First-principles data

crystal, space group, system, method, remark, result, experimental value
ordered ZnS0.5Se0.5, Pmn2_1, +1.6% biaxial strain in the (010) plane, PBEsol, without LO-TO splitting, top optical phonon 309 cm⁻¹, -
In7P3Sb4, Imm2, +1% uniaxial strain along [100], PBE, -, lattice constant a 4.536 Å; lattice constant b 4.489 Å; lattice constant c 44.09 Å; density 5.119 g/cm³; mean distance to the nearest neighbour 2.726 Å; shortest distance from In to its first shell of neighbours 2.639 Å, -
ZnCr2O4, Fd-3m, -1.2% biaxial strain in the (001) plane, r²SCANh, not the ground state, net moment 0.9 μB per atom, -
Li2SbVO6, R-3, on the lattice of Li2SbNbO6, PBEsol, without LO-TO splitting, top optical phonon 737 cm⁻¹, -
PtPdGeSi, P2_1, -, LDA, -, density of states within about 0.2 eV of the Fermi level 0.266 states/eV per atom, -
beta-SiC, -, -1% uniaxial strain along [001], Tersoff (force field), -, lowest optical phonon at the zone centre (negative if imaginary) 989.4 cm⁻¹, -
TiMo2ReTe8, Pmm2, -, r2SCAN, -, density of states within about 0.4 eV of the Fermi level 0.255 states/eV per atom, -
C-type Y2O3, -, -, r²SCAN+D3(BJ), -, shear modulus (Hill average) 66.32 GPa; Young's modulus (Hill average) 173.6 GPa; elastic constant C11 225.0 GPa; elastic constant C12 115.0 GPa; elastic constant C44 75.16 GPa, "shear modulus = 65.5 GPa (cubic, polycrystal, 298 K, resonance), Young's modulus = 175 GPa (bixbyite), C11 = 223.6 GPa (single crystal, 295 K, Brillouin spectroscopy), C12 = 101 GPa (cubic, single crystal, 298 K), C44 = 67 GPa (cubic, single crystal, 298 K)"
alpha-Ti, P63/mmc, -, RPBE, -, volume 18 Å³ per atom, volume = 17.64 Å³/atom (diffraction)
SrGeO3, R32, at 15 GPa, rigid-ion Morse (force field), -, volume 12 Å³ per atom, "SrGeO3 (C2/c) at ambient pressure: volume = 15.91 Å³/atom (293 K, diffraction)"
MgAl2SiO6, P-3m1, -1.5% biaxial strain in the (0001) plane, PBEsol+D3(BJ), -, "hole mass (harmonic mean over directions) 1.233 m_e; energy relative to the unstrained cell 6.080 meV/atom; mean in-plane stress, positive in tension -6.790 GPa", -
Ti2WCN2, P3m1, -, PBE, -, density of states within about 0.2 eV of the Fermi level 0.450 states/eV per atom, -
Pt3Ni3Ge2Si, Pm, -, PBE, -, density of states within about 0.2 eV of the Fermi level 0.259 states/eV per atom, -
CdZn5S5Se, P3m1, -0.8% biaxial strain in the (10-10) plane, PBE, -, "energy relative to the unstrained cell 1.080 meV/atom; mean in-plane stress, positive in tension -0.939 GPa", -
In5GaAs5Sb, P3m1, -, PBEsol, -, volume 28 Å³ per atom, -
ordered WSe1.5Te0.5, -, "two-dimensional structure, +1% biaxial strain in its plane", HSE06, doubtful, electron affinity 3.8 eV, -
PtCo6CuAl8, Pmmm, -, SevenNet-l3i5 (machine-learned potential), -, shear modulus (Hill average) 60.43 GPa; Young's modulus (Hill average) 162.9 GPa, -
Ag3IBr2, P-3m1, -, AM05, -, volume 25 Å³ per atom, -
NaAgS, Pnma, at 8 GPa, r2SCAN, -, lattice constant a 6.709 Å; lattice constant b 3.936 Å; lattice constant c 7.713 Å; density 5.313 g/cm³; mean distance to the nearest neighbour 2.581 Å, -
ordered InAs0.5Sb0.5, C222, -, r2SCAN, -, density of states within about 0.2 eV of the Fermi level 0.393 states/eV per atom; mean Fermi velocity 10.08 10⁵ m/s, -
NiAuAg6In4, Cm, -1% biaxial strain in the (010) plane, PBEsol, -, "density of states within about 0.4 eV of the Fermi level 0.347 states/eV per atom; energy relative to the unstrained cell 1.668 meV/atom; mean in-plane stress, positive in tension -1.521 GPa", -
ordered Hg0.5Mg0.5Se0.5Te0.5, R3m, -, PBEsol, -, energy of formation -0.5 eV per atom, -
BaMnAu2, P4/mmm, -0.5% biaxial strain in the (110) plane, PBE, -, net moment 1.1 μB per atom, -
ordered Ga0.875Al0.125P, P3m1, -1% biaxial strain in the (0001) plane, HSE06@PBE, -, calculated band gap 2.1 eV, -